First-principles data

1. La2ZrN2Se2 (I4/mmm): MGGAC theoretical minimum direct energy gap 1.194 eV
2. C6H8O4 (P1), at a pressure of 4 GPa: HISS theoretical minimum direct energy gap 5.646 eV
3. ordered Mg0.2Hg0.8S0.6Se0.4 (R3m): HSE06 theoretical minimum direct energy gap 0.274 eV
4. C19H14F6N2 (P-1), at 1 GPa: HSE06+D3 theoretical minimum direct energy gap 2.617 eV
5. AgBi3S5 (C2/m), +3% biaxial strain in the (100) plane: r²SCAN theoretical minimum direct energy gap 0.700 eV; vs experiment: unstrained AgBi3S5 (C2/m): band gap 0.6 eV (polycrystal, 295 K, diffuse reflectance absorption edge)
6. C6H8N2 (P21/c), at 3 GPa: rVV10 theoretical minimum direct energy gap 2.434 eV
7. Cu2SiSe3 (Cc): HSE06 theoretical minimum direct energy gap 1.435 eV
8. C6H8Cl2N2Ni (P2/c): HSE06 theoretical minimum direct energy gap 3.763 eV
9. SnSSe (P6_3mc): HSE06 theoretical minimum direct energy gap 1.753 eV
10. hydrogen chloride (Pnma), at a pressure of 1.5 GPa: TASK theoretical minimum direct energy gap 7.607 eV
11. Ga4SnSb2Te (Fmm2): Hartree-Fock theoretical minimum direct energy gap 5.470 eV
12. Al2Se3S2 (Cm), -2% uniaxial strain along [010]: r²SCAN theoretical minimum direct energy gap 2.280 eV
13. LaY2O4I (P4/mmm), on the lattice of LaBi2O4I: evGW@r2SCAN theoretical minimum direct energy gap 3.751 eV
14. K4AuI2Cl (P-1): PBEsol+D3 theoretical minimum direct energy gap 3.074 eV
15. ordered CdS0.5Se0.5 (P3m1), shear strain of +1.12% between the [11-20] and [1-100] directions: mBJ theoretical minimum direct energy gap 2.064 eV
16. YSc3AlN5 (Imm2): HSE06 theoretical minimum direct energy gap 1.766 eV, median photon energy of the optical transitions 6.463 eV